Calculated properties

Crystal & Space group & Functional & Remark & Result & experiment \\
\hline
V2ZrTaN4 & #25 & MACE-MPA-0 (machine-learned potential) & - & shear modulus (VRH average) 102.3 GPa; polycrystalline Young's modulus (Hill) 275.0 GPa; Voigt-Reuss-Hill Poisson ratio ν_VRH 0.344; speed of sound (longitudinal, polycrystalline) 7.057 km/s; polycrystalline transverse sound velocity 3.439 km/s; θD from the mean sound velocity 528.3 K & - \\
GaNi2Si & #123 & PET-OMat-S (machine-learned potential) & - & shear modulus (VRH average) 44.40 GPa; polycrystalline Young's modulus (Hill) 121.6 GPa; elastic modulus C11 211.7 GPa; elastic modulus C12 140.2 GPa; elastic modulus C13 129.5 GPa; elastic modulus C33 185.6 GPa & - \\
I8Br3Cl & P1 & PET-OMAD-S+D3(BJ) (machine-learned potential) & - & shear modulus (VRH average) 6.37 GPa; polycrystalline Young's modulus (Hill) 16.37 GPa; max. Γ phonon freq. (computed cell) 226.7 cm-1; ΔH_mix relative to I2Br (P1) and I2Cl (P1) 3.191 meV/atom; Voigt-Reuss-Hill Poisson ratio ν_VRH 0.285 & - \\
Sn2CaSr5O2 & #139 & MACE-MPA-0 (machine-learned potential) & - & shear modulus (VRH average) 37.16 GPa; polycrystalline Young's modulus (Hill) 88.39 GPa; max. Γ phonon freq. (computed cell) 295.9 cm-1; ΔH_mix relative to Ca3SnO (Pm-3m) and Sr3SnO (Pm-3m) 11.12 meV/atom; Voigt-Reuss-Hill Poisson ratio ν_VRH 0.189; speed of sound (longitudinal, polycrystalline) 4.567 km/s & - \\
MgPb2Sn2S5 & R3m & PET-OMat-S (machine-learned potential) & - & shear modulus (VRH average) 26.96 GPa; polycrystalline Young's modulus (Hill) 69.58 GPa; elastic modulus C11 81.65 GPa; elastic modulus C12 35.16 GPa; elastic modulus C13 44.16 GPa; elastic modulus C33 90.92 GPa & - \\
Cu2C4N2H4IBr & #1 & PET-MAD-S 1.6+D3(BJ) (machine-learned potential) & - & shear modulus (VRH average) 6.73 GPa; polycrystalline Young's modulus (Hill) 17.71 GPa; max. Γ phonon freq. (computed cell) 3164 cm-1; ΔH_mix relative to CuC2NH2Br (P-1) and CuC2NH2I (P-1) 2.192 meV/atom; Voigt-Reuss-Hill Poisson ratio ν_VRH 0.316 & - \\
Mo4PdSi5 & P4/mmm & PET-MAD-S 1.6 (machine-learned potential) & - & shear modulus (VRH average) 65.36 GPa; polycrystalline Young's modulus (Hill) 176.2 GPa; elastic modulus C11 242.6 GPa; elastic modulus C12 150.8 GPa; elastic modulus C13 175.0 GPa; elastic modulus C33 259.3 GPa & - \\
InLa5 & #123 & SevenNet-0 (machine-learned potential) & doubtful: it relaxed to a cell whose proportions differ from the given one's by over 8% & shear modulus (VRH average) 3.36 GPa; polycrystalline Young's modulus (Hill) 9.72 GPa; elastic modulus C11 35.83 GPa; elastic modulus C12 31.47 GPa; elastic modulus C13 30.30 GPa; elastic modulus C33 30.90 GPa & - \\
CdSbO2F & #11 & HSE06+D3(BJ) & doubtful: the cell is unstable against strain in DFT & shear modulus (VRH average) 15.38 GPa; polycrystalline Young's modulus (Hill) 42.59 GPa; Voigt-Reuss-Hill Poisson ratio ν_VRH 0.384 & - \\
Al3Ti & #47 & PET-OMAD-S (machine-learned potential) & - & shear modulus (VRH average) 56.10 GPa; polycrystalline Young's modulus (Hill) 140.7 GPa; Voigt-Reuss-Hill Poisson ratio ν_VRH 0.254; speed of sound (longitudinal, polycrystalline) 7.107 km/s; polycrystalline transverse sound velocity 4.079 km/s; θD from the mean sound velocity 536.9 K & Al3Ti (tI8, I4/mmm): shear modulus 93 GPa (polycrystal, average of single-crystal constants); Al3Ti (I4/mmm): Young's modulus 215 GPa, Poisson's ratio 0.16 (single crystal), Debye temperature 681 K (single crystal, 295 K, from elastic constants, ultrasonic velocities) \\
ordered Rb0.5Li2.5Bi & #156 & SG4 & - & shear modulus (VRH average) 9.72 GPa; polycrystalline Young's modulus (Hill) 24.51 GPa; elastic modulus C11 48.22 GPa; elastic modulus C12 11.47 GPa; elastic modulus C13 3.32 GPa; elastic modulus C33 28.73 GPa & - \\
Ga2AlPSb2 & P3m1 & PET-OMat-S (machine-learned potential) & - & shear modulus (VRH average) 30.22 GPa; polycrystalline Young's modulus (Hill) 75.87 GPa; elastic modulus C11 95.10 GPa; elastic modulus C12 31.94 GPa; elastic modulus C13 24.96 GPa; elastic modulus C33 111.6 GPa & - \\
Ga4BSb5 & #160 & SevenNet-0 (machine-learned potential) & - & shear modulus (VRH average) 14.71 GPa; polycrystalline Young's modulus (Hill) 39.84 GPa; elastic modulus C11 63.52 GPa; elastic modulus C12 34.22 GPa; elastic modulus C13 33.49 GPa; elastic modulus C33 81.26 GPa & - \\
ZrCs2BrCl5 & #8 & PBEsol & - & shear modulus (VRH average) 6.02 GPa; polycrystalline Young's modulus (Hill) 15.53 GPa; max. Γ phonon freq. (computed cell) 310.5 cm-1; ΔH_mix relative to Cs2ZrCl6 (P-3m1) and Cs2ZrBr6 (P-3m1) 2.448 meV/atom; Voigt-Reuss-Hill Poisson ratio ν_VRH 0.291; speed of sound (longitudinal, polycrystalline) 2.365 km/s & - \\
monoclinic Ga2Se3 & - & PET-OMAD-S (machine-learned potential) & - & shear modulus (VRH average) 22.75 GPa; polycrystalline Young's modulus (Hill) 54.79 GPa; Voigt-Reuss-Hill Poisson ratio ν_VRH 0.204; speed of sound (longitudinal, polycrystalline) 3.462 km/s; polycrystalline transverse sound velocity 2.111 km/s; θD from the mean sound velocity 239.0 K & Ga2Se3 (F-43m): Young's modulus 60.5 GPa (Berkovich nanoindentation) \\
Ga3InPSb3 & #8 & MACE-MPA-0 (machine-learned potential) & - & shear modulus (VRH average) 14.45 GPa; polycrystalline Young's modulus (Hill) 38.68 GPa; Voigt-Reuss-Hill Poisson ratio ν_VRH 0.338; speed of sound (longitudinal, polycrystalline) 3.057 km/s; polycrystalline transverse sound velocity 1.512 km/s; θD from the mean sound velocity 176.1 K & - \\